First-principles data

rMS-RPBEl gives tetragonal Au5PSi (P4/mmm, tetragonal) (remark: doubtful: it includes the strain energy of another functional's geometry) a formation energy of 0.19 eV per atom.
r2SCAN gives monoclinic F4O2Rb2W (C2/m, monoclinic) a mean distance from the Rb site to its 12 nearest neighbours of 3.060 Å.
LDA gives CdTl2Cl2 (I4/mmm) a calculated band gap of 1.81 eV.
r2SCAN+SOC gives orthorhombic RhTa (Pnma, orthorhombic) a formation energy of -0.48 eV per atom.
PBEsol gives tetragonal Ge2PdYZn (I-4m2, tetragonal) a bulk modulus of 111 GPa.
r2SCAN gives orthorhombic As2Sc3Se (Immm, orthorhombic) a formation energy of -1.75 eV per atom.
r2SCAN+D3(BJ) predicts that rhombohedral AlNbTaV3 (R3m, rhombohedral) has a volume of 14.9 Å³ per atom.
r2SCAN predicts that trigonal Cl6Cs2IrNa (P-3m1, trigonal) has a formation energy of -1.68 eV per atom.
PBEsol predicts that Y3GaSe2 (Immm) (+2% biaxial strain in the (001) plane, other dimensions held) has a lowest optical phonon at the zone centre (negative if imaginary) of 86.11 cm⁻¹.
PBEsol gives rhombohedral LaNaO6Ti2 (R3, rhombohedral) a lattice constant a of 5.450 Å, a lattice constant c of 13.32 Å, a density of 5.142 g/cm³ and a mean distance to the nearest neighbour of 2.002 Å.
r2SCAN gives trigonal Hg2SeTe3Zn2 (P3m1, trigonal) (biaxially strained by -2.4% in the (10-10) plane, cell otherwise fixed) (remark: without LO-TO splitting) a highest zone-center phonon frequency of 199 cm⁻¹.
PET-OMat-S (machine-learned potential) gives NbPt3 (Pm-3m) a formation energy of -0.53 eV per atom.
r2SCAN gives KTlPb2Br6 (R3) a volume of 38.6 Å³ per atom.
PBEsol gives 4H-SZn ((0001) biaxial strain, ε = +1.2%) an energy relative to the unstrained cell of 2.444 meV/atom and a mean in-plane stress, positive in tension of 1.834 GPa.
r2SCAN gives Cu2ZnSnSe4 (I-42m) (remark: without LO-TO splitting) a highest zone-center phonon frequency of 228 cm⁻¹. When Cu2ZnSnSe4 (I-4) is measured, the highest zone-centre phonon is 236 cm⁻¹ (powder, Raman).
RPA@r2SCAN predicts that cubic BaGaH5 (F-43m, cubic) has a formation energy of -0.29 eV per atom.